Computed values

In experiments on GdAlO3 (perovskite, Pnma), the formation enthalpy is -1785 kJ/mol, or -3.7001 eV/atom (298 K). Within SevenNet-l3i5 (machine-learned potential), monoclinic gadolinium aluminate (GdAlO3) in C2/m, no. 12 is found to have an energy of formation of -3.1 eV/atom.

tetragonal Li12ReMoN8 (lithium rhenium molybdenum nitride) in P-4m2, no. 115 was studied in PBEsol, where its energy of formation equals -0.7 eV/atom.

Experiment gives TiAu (Pmma) an ordered moment of 0.15 μB (for Ti, at 2 K, by neutron diffraction, on a polycrystal). Within r2SCAN, B2 TiAu is found to have a density of states within about 0.2 eV of the Fermi level of 0.804 states/eV per atom, a mean Fermi velocity of 3.748 10⁵ m/s, a spin polarisation near the Fermi level of 23.64 % and a largest spin moment on one atom of 0.951 μB.

Within PBE, trigonal CaTiMoO6 (calcium titanium molybdenum oxide) in P312, no. 149 (-1% strain applied along the [0001] axis) is found to have an energy relative to the unstrained cell of 0.354 meV/atom and a uniaxial stress, positive in tension of -0.870 GPa.

MnFePdNi5 in P4/mmm was studied in MACE-MPA-0 (machine-learned potential), where its energy of formation equals -0.1 eV/atom.

Within PBE, LaAl2BiO6 in R32 is found to have a mean electron mass of 0.33 m_e.

Within PET-OMAD-S (machine-learned potential), 2H-silicon carbide in P63mc, no. 186 (+2% biaxial strain in (0001), no Poisson relaxation) is found to have an energy relative to the unstrained cell of 15.00 meV/atom and a mean in-plane stress, positive in tension of 11.09 GPa.

Within PBEsol, monoclinic TaNbO5 (tantalum niobium oxide) in P2/m, no. 10 is found to have an energy of formation of -2.7 eV/atom.

Within r2SCAN, MnPdCoNi5 in Pmm2 is found to have a density of states within about 0.2 eV of the Fermi level of 0.818 states/eV per atom, a spin polarisation near the Fermi level of -63.13 % and a largest spin moment on one atom of 3.540 μB.

Within LDA, trigonal Ge2Au2Te5 in P-3m1, no. 164 (remark: doubtful) is found to have a density of states within about 0.2 eV of the Fermi level of 0.410 states/eV per atom.

cubic Sn3SiC4 in P-43m, no. 215 (biaxially strained by -0.75% in the (001) plane) was studied in HSE06@PBE, where its calculated band gap equals 2.3 eV.

LiAg2 in P2/m (+1.5% uniaxial strain along [010], other dimensions held) was studied in PBE, where its density of states within about 0.2 eV of the Fermi level equals 0.256 states/eV per atom.

Within PBE, hexagonal WReTe4 (tungsten rhenium telluride) in P-6m2, no. 187 is found to have a density of states within about 0.2 eV of the Fermi level of 0.455 states/eV per atom, a spin polarisation near the Fermi level of 45.56 % and a largest spin moment on one atom of 0.737 μB.

Within rev-vdW-DF2, rhombohedral GaAlNSb in R3m, no. 160 is found to have a volume of 19 Å³/atom.

Within PBE, TaTiC2 in R-3m (+2.4% uniaxial strain along [1-100]) is found to have a lattice constant c of 15.16 Å, a density of 9.644 g/cm³, a mean distance to the nearest neighbour of 2.201 Å, a shortest distance from Ti to its first shell of neighbours of 2.196 Å, a longest distance from Ti to its first shell of neighbours of 2.230 Å and a mean transverse strain of -0.485 %.

Measurements on In3GaAs4 (alloy, F-43m) find a band gap of 0.57 eV (13 K, photoluminescence). Within PBE0, luzonite-type In3GaAs4 in P-43m, no. 215 is found to have a calculated band gap of 1.3 eV.